Computed values

1. CoPt₃Ge₄ (Pm, No. 6), +1.6% biaxial strain in the (010) plane: GGA-PBE volume 16.1 Å³ per atom
2. Ge₇C (P3m1, No. 156): GGA-PBEsol volume 20.1 Å³ per atom
3. GeSi₂O₆ (C222, No. 21), -1% uniaxial strain along [100]: r²SCAN volume 14.4 Å³ per atom
4. YScGa₂O₆ (P2₁/c, No. 14), -2% biaxial strain in the (001) plane: GGA-PBEsol volume 11.5 Å³ per atom
5. TaNb₃N₄ (Pmm2, No. 25), -3% uniaxial strain along [010]: GGA-PBE volume 10.7 Å³ per atom
6. rhodochrosite (manganese carbonate), -1% biaxial strain in the (0001) plane: GGA-PBE volume 10.4 Å³ per atom [lab value: unstrained MnCO3 (R-3c): volume = 10.29 Å³/atom (295 K, diffraction)]
7. YLuTa2O8 (P2): MACE-MPA-0 (machine-learned potential) volume 12.6 Å³ per atom
8. Hf₃ZrO₈ (Amm2, No. 38), +1.5% biaxial strain in the (001) plane: GGA-PBE volume 11.6 Å³ per atom